Calculated properties

formula & space group & case & method & result & measured \\
\hline
Ca2RhNi3Sb4 & No. 21 & substitutional iron on the nickel site (Fe_Ni) (4-fold site), 1 in 9 & DFT (r2SCAN) & lattice parameter c 10.21 Å; mean distance between the dopant and its 4 nearest neighbours 2.650 Å; ΔV_atom/V_atom 0.390 % & - \\
monoclinic ZrO2 & - & - & DD-PBE0 & theoretical largest Eg near the Fermi energy 5.642 eV; theoretical E_gap (HOMO-LUMO) 5.642 eV & band gap = 5.5 eV \\
Sn2Si4C5Ge & No. 3 & neutral germanium-on-tin antisite (Ge_Sn), 24-atom cell, from the pure elements & DFT (r2SCAN) & formation energy E_f -0.8 eV & - \\
Au2In2Bi & Cmc21 & (100) surface, 6.4 Å film & DFT (r2SCAN) & γ_surf 0.5 J/m^2 & - \\